First-principles data

PET-OMat-S (machine-learned potential) run on ordered PbS0.5Se0.5, two-dimensional (2D) nanosheet, uniaxially strained in-plane by +2%, normal to a shortest lattice vector, remaining dimensions unchanged finished: lowest optical phonon at the zone centre (negative if imaginary) = 37.35 cm⁻¹
SevenNet-l3i5 (machine-learned potential) run on trigonal platinum diantimonide (P-3m1) finished: formation energy = -0.4 eV/atom; vs expt.: PtSb2 (Pa-3): formation enthalpy = -161 kJ/mol (at 298 K, by direct synthesis calorimetry)
GGA-PBEsol run on orthorhombic NiCoPt2 intermetallic (Cmmm), -2% (010) biaxial strain finished: density of states within about 0.2 eV of the Fermi level = 1.241 states/eV per atom, mean Fermi velocity = 3.082 10⁵ m/s, spin polarisation near the Fermi level = -57.87 %, largest spin moment on one atom = 1.806 μB, energy relative to the unstrained cell = 12.10 meV/atom, mean in-plane stress, positive in tension = -7.901 GPa
PBE+D3(BJ) run on trigonal ordered SnSSe0.5Te0.5 (P3m1), under biaxial strain of +1.5% in the (0001) plane, other dimensions fixed finished: density of states within about 0.2 eV of the Fermi level = 0.240 states/eV per atom, energy relative to the unstrained cell = 3.896 meV/atom, mean in-plane stress, positive in tension = 1.718 GPa
GLLB-SC run on rhombohedral barium metatitanate, +2.4% (0001) biaxial strain finished: mean electron effective mass = 2.48 m_e; vs expt.: unstrained BaTiO3 (phase not stated): electron mass = 10 m_e (smallest effective mass, slightly oxygen-deficient)
SCAN run on lacunar spinel V4GaSe8 (F-43m) finished: net magnetic moment = 0.4 μB/atom; vs expt.: V4GaSe8 (rhombohedral distorted lacunar spinel, R3m): saturation moment per atom = 0.06538 μB (1.8 K, SQUID magnetometry)
r2SCAN+rVV10 run on Mo3ReS5Se3 (Pm), +0.75% biaxial strain in the (001) plane finished: density of states within about 0.4 eV of the Fermi level = 0.263 states/eV per atom
GGA-PBEsol run on orthorhombic TaNb2CN2 (Immm), +0.5% strain applied along the [010] axis finished: calculated band gap = 0.0 eV
SevenNet-0+D3(BJ) (machine-learned potential) run on cadmium gallium oxide spinel finished: longitudinal speed of sound in a polycrystal = 6.042 km/s, transverse speed of sound in a polycrystal = 2.743 km/s, elastic Debye temperature = 405.1 K
r²SCAN run on α-Sn (Fd-3m) finished: density = 5.574 g/cm³, mean distance to the nearest neighbour = 2.843 Å, lattice constant a = 6.565 Å, mean distance from the Sn site to its 4 nearest neighbours = 2.843 Å; vs expt.: density = 5.77 g/cm³ (α (gray), 293 K), a = 6.46 Å (diamond, gray tin)
PBEsol+D3(BJ) run on α-plumbous oxide (remark: without LO-TO splitting) finished: highest zone-center phonon frequency = 418 cm-1
GGA-PBE run on face-centered cubic elemental ruthenium finished: volume = 14 Å³/atom; vs expt.: Ru (P63/mmc): volume = 13.57 Å³/atom (diffraction)
LDA run on trigonal magnesium cadmium zinc oxide MgCdZnO3 (P3m1), under biaxial strain of +2% in the (11-20) plane, other dimensions fixed finished: mean electron effective mass = 0.19 m_e
SCAN run on tetragonal Hf2Ag intermetallic (I4/mmm) finished: density of states within about 0.2 eV of the Fermi level = 0.366 states/eV per atom, mean Fermi velocity = 5.033 10⁵ m/s
Stillinger-Weber (force field) run on wurtzite HgTe (P63mc), +1.2% biaxial strain in the (11-20) plane (remark: without LO-TO splitting) finished: highest zone-center phonon frequency = 169 cm-1; vs expt.: HgTe (zinc blende, F-43m): highest zone-centre phonon = 116 cm⁻¹ (film, 1.5 K, resonant Raman scattering)
PET-OMat-S+D3(BJ) (machine-learned potential) run on Ga2B2AsPSb2 (Pm) finished: shear modulus (Hill average) = 42.19 GPa, Young's modulus (Hill average) = 107.7 GPa, Poisson's ratio (Hill average) = 0.276, Vickers hardness (empirical estimate) = 6.371 GPa, longitudinal speed of sound in a polycrystal = 5.035 km/s, transverse speed of sound in a polycrystal = 2.802 km/s
GGA-PBEsol run on monoclinic Hf2ZrGeO8 (Pm) finished: mean distance from the Ge site to its 7 nearest neighbours = 2.099 Å
GGA-PBEsol run on rhombohedral TaWCSi (R3m) finished: density of states within about 0.2 eV of the Fermi level = 0.722 states/eV per atom
PET-OMAD-S (machine-learned potential) run on wurtzite cadmium monosulfide, -2.4% strain applied along the [0001] axis finished: energy relative to the unstrained cell = 2.843 meV/atom, uniaxial stress, positive in tension = -1.513 GPa
r2SCAN+D4 run on trigonal elemental selenium, under biaxial strain of +1.6% in the (10-10) plane, other dimensions fixed finished: energy relative to the unstrained cell = 2.677 meV/atom, mean in-plane stress, positive in tension = 1.083 GPa
GFN1-xTB (tight binding) run on tetragonal ordered GaP0.25As0.75 (I-42m) finished: volume = 24 Å³/atom
r²SCAN run on HfZr2TiO8 (Cmm2), -4.5% biaxial strain in the (001) plane (remark: doubtful) finished: mean electron effective mass = 1.60 m_e
GGA-PBE run on B1 indium monoarsenide finished: volume = 24 Å³/atom; vs expt.: InAs (F-43m): volume = 27.79 Å³/atom (diffraction)
GGA-PBE run on Mn6Ti2C5 (R-3m) finished: lattice constant a = 5.809 Å, lattice constant c = 13.27 Å